As measured, CuGaSe2 (I-42d) has a formation enthalpy of -316.6 kJ/mol, or -0.8203 eV/atom. According to r2SCAN, copper gallium selenide (P6_3/mmc, hexagonal) has an E_form of -0.30 eV atom⁻¹.
At the r2SCAN level, Ni4O3Se (I-42m, tetragonal) shows an E_form of -0.64 eV atom⁻¹.
According to MS-B86bl, MgHg3SeTe3 (R3m) has an E_form of -0.39 eV atom⁻¹.
According to PBEsol, Cd2Sb4SiSn (I-42m, tetragonal) has an E_form of 0.08 eV atom⁻¹.
According to WC, CsF6KTi (P312, trigonal) (remark: doubtful: it includes the strain energy of another functional's geometry) has an E_form of -3.26 eV atom⁻¹.
At the MS-B86bl level, NbNi3Pt6Sc2 (C2/m, monoclinic) shows an E_form of -0.83 eV atom⁻¹.
At the LAK level, AgIn2LiS2Se2 (C2, monoclinic) (remark: doubtful: it includes the strain energy of another functional's geometry) shows an E_form of -0.91 eV atom⁻¹.
According to rev-vdW-DF2, W3SSe5 (P3m1) (remark: doubtful: it includes the strain energy of another functional's geometry) has an E_form of -0.34 eV atom⁻¹.
According to LDA, Ag2Ca3Zn (Cmmm, orthorhombic) has an E_form of -0.28 eV atom⁻¹.
At the PBEsol level, BrClS2Sn3 (Cm, monoclinic) shows an E_form of -0.67 eV atom⁻¹.
At the PBEsol level, Au4MgSn (F-43m, cubic) shows an E_form of -0.18 eV atom⁻¹.
At the PBEsol level, full-Heusler Ga2IrLi shows an E_form of -0.51 eV atom⁻¹.
According to r2SCAN, CaCu4In (F-43m, cubic) has an E_form of -0.18 eV atom⁻¹.
According to HSE06, AgC2Cs (P4_2/mmc, tetragonal) (remark: doubtful: it includes the strain energy of another functional's geometry) has an E_form of 0.33 eV atom⁻¹.
At the SOGGA level, AlAs3Ga7N5 (P3m1, trigonal) shows an E_form of -0.25 eV atom⁻¹.
In the lab, WSe2 (P63/mmc) shows a formation enthalpy of -185.3 kJ/mol (298 K). At the rVV10 level, 2H-WSe2 (P63/mmc) shows an E_form of -0.46 eV atom⁻¹.
According to r2SCAN, AlGa2O6Sc (C2/m, monoclinic) has an E_form of -2.69 eV atom⁻¹.
At the r2SCAN level, GeZr3O8 (I-42m) shows an E_form of -3.27 eV atom⁻¹.
At the r2SCAN+rVV10 level, AuCsHgTe2 (Cmme, orthorhombic) shows an E_form of -0.54 eV atom⁻¹.
According to HSE06, AlO6Pb2Ta (R-3, rhombohedral) has an E_form of -2.23 eV atom⁻¹.
At the optB88-vdW level, Cu4InZr (F-43m, cubic) shows an E_form of -0.12 eV atom⁻¹.
At the PBEsol level, AgBiCl6K (C2, monoclinic) shows an E_form of -1.03 eV atom⁻¹.
According to SevenNet-l3i5 (machine-learned potential), KB2AsO6 (R-3) has an E_form of -1.93 eV atom⁻¹.
At the HSE06 level, Pd5SeZn (P4/mmm, tetragonal) shows an E_form of -0.50 eV atom⁻¹.
According to TPSS, Ca3SeSi3 (Cmmm, orthorhombic) (remark: doubtful: it includes the strain energy of another functional's geometry) has an E_form of -0.49 eV atom⁻¹.
At the MS2 level, K2Na2SSe (P4mm) shows an E_form of -1.18 eV atom⁻¹.
At the WC level, InSc2Zr (P4/mmm) shows an E_form of -0.29 eV atom⁻¹.
According to MS0, O8SrTiV2 (P-3m1, trigonal) (remark: doubtful: it includes the strain energy of another functional's geometry) has an E_form of -2.89 eV atom⁻¹.
According to vdW-DF-cx, BaCa2Mg (P4/mmm, tetragonal) has an E_form of -0.01 eV atom⁻¹.
At the vdW-DF-C09 level, CdPb2Se3 (P-3m1, trigonal) shows an E_form of -0.58 eV atom⁻¹.
According to rSCAN, Na2SnGeCl6 (R3) has an E_form of -1.44 eV atom⁻¹.
According to r2SCAN, ordered In0.5Ga0.5S (C2/c, monoclinic) has an E_form of -0.69 eV atom⁻¹.